According to r2SCAN meta-GGA, L12 TaIr3 (at 6 GPa) has a mean atomic volume of 14.6 Å3/atom. In experiments on TaIr3 (Pm-3m) at ambient pressure, the volume is 14.70 Å³/atom (diffraction).
At the PET-OMAD-S (machine-learned potential) level, SnSi5 (P2/m) shows a ΘD (elastic) of 420.4 K.
According to r2SCAN meta-GGA, Al1 B4 Ti1 (P6/mmm) (2 + 2 superlattice) has an electrical resistivity at 300 K of 11.4 μΩ-cm.
According to mBEEF, In2 Lu1 N5 Sc2 (Imm2) (remark: doubtful: it includes the strain energy of another functional's geometry) has a formation enthalpy of -1.12 eV atom⁻¹.
At the HSE06 hybrid DFT level, Ba1 Mg1 O8 W2 (I-4m2) shows a crystal density of 5.554 g/cc, a mean NN distance of 1.889 Å, a lattice constant a of 7.578 Å, a c of 6.845 Å and an average Mg-site bond length (8 nearest neighbors) of 2.538 Å.
At the HSE06 hybrid DFT level, TaNbGe (Fmmm) shows a formation enthalpy of -0.45 eV atom⁻¹.
According to PET-OMAD-S (machine-learned potential), Ca3 Cu1 Sr1 (Pm-3m) has a mean atomic volume of 36.8 Å3/atom.
According to HSE06 hybrid DFT, Cs1 Li4 P2 Rb1 (Pmm2) has a mean atomic volume of 24.2 Å3/atom.